Calculated properties

CsH2N (110) (space group P2_1/m), slab thickness = 9.6 Å / DFT-HSE06 / calculated bandgap: 2.78 eV
HfPo (space group P6_3/mmc) / DFT-PBEsol / V/N: 24.6 A^3/atom; vs lab value: volume 23.95 Å³/atom (diffraction)
LuPdAs (space group P31m), neutral Pd interstitial, 27-atom cell / DFT-PBEsol / largest host-atom relaxation distance: 1.089 Å
Y3GeTe2 (space group P-3m1), neutral interstitial B (B_i), 24-atom simulation cell / vdW-DF3-opt2 / electronic density of states near the Fermi level (within about 0.4 eV): 0.378 states/eV per atom
In5Al3As4Sb4 (space group R3m), neutral missing As atom (v_As) (site 1 of 4), 48-atom simulation cell / r2SCAN+rVV10 / M_tot per cell: 0.930 μB / largest single-site spin moment (m_max): 0.117 μB
Sr-Cu compound SrCu3 (space group R-3m), (11-20) slab, slab thickness = 8.3 Å / TASK / electronic density of states near the Fermi level (within about 0.2 eV): 0.293 states/eV per atom
MgCe6Sn (space group P4/mmm) / MS0 (remark: doubtful) / V/N: 27.6 A^3/atom
K2TeI4 (space group I4/mmm) / TM / hole effective mass (harmonic mean over directions): 2.375 m0